DFT results

Task: estimate the DFT-PBEsol result for Y3Sc3Zn2N2 [R-3m, No. 166] (2 + 2 superlattice).
Answer: DOS within ~0.4 eV of EF 0.771 states/eV per atom

Q: What does DFT-PBEsol give for NbWIr6 [P-6m2] (1 + 1 superlattice)?
A: The mean atomic volume is 14 Å³ per atom.

Q: What does DFT (r2SCAN) give for NaAgCdSeS [P3m1, No. 156] (2 + 2 superlattice)?
A: The ΔEf is -0.7 eV/atom.

Q: What does WC give for TaPd5 [C2/m]?
A: The DOS within ~0.4 eV of EF is 0.568 states/eV per atom.

Q: What does DFT-PBEsol give for La2Rh4Si4ON [P4/nmm, No. 129] (2 + 2 superlattice)?
A: The DOS within ~0.4 eV of EF is 0.397 states/eV per atom.

Q: What does DFT-PBEsol give for ordered Ba0.5Sr0.5Zn2Bi2 [Pmmn, No. 59] (2 + 2 superlattice) (remark: doubtful: the k-mesh, or the interpolation on it, may be too coarse)?
A: The DOS within ~0.4 eV of EF is 0.302 states/eV per atom.

Q: What does DFT (r2SCAN) give for TiNbCo4 [F-43m, No. 216] (1 + 1 superlattice)?
A: The ΔEf is -0.1 eV/atom.

Q: What does DFT (r2SCAN) give for NbNi [P4/mmm, No. 123]?
A: The ΔEf is -0.1 eV/atom.
In experiments on Nb6.5Ni6.5 (alloy, R-3m), the formation enthalpy is -293.8 kJ/mol, or -0.2342 eV/atom (calorimetry).